Calculated properties

Mn5O12Si3 garnet
functional: revPBE+D3
remark: D3 may have made this false
calculated minimum direct energy gap: 0.69 eV

chalcopyrite AgFeSe2 (space group I-42d, No. 122)
functional: vdW-DF2
spin moment of iron: 3.14 μ_B

magnesiochromite (Cr2MgO4)
functional: GGA-PBE
volume: 10.5 Å³ per atom
experiment: volume = 10.32 Å³/atom (293 K, diffraction)

LaO4P (space group P21/c, No. 14)
functional: r2SCAN+D3
isotropic modulus of rigidity: 55.4 GPa
E_iso: 144 GPa
ν_iso: 0.300
elastic tensor component C11: 260 GPa
elastic tensor component C12: 75.1 GPa
elastic tensor component C13: 71.5 GPa
experiment: shear modulus = 52 GPa (monazite), Young's modulus = 133 GPa (monazite), Poisson's ratio = 0.28 (monazite)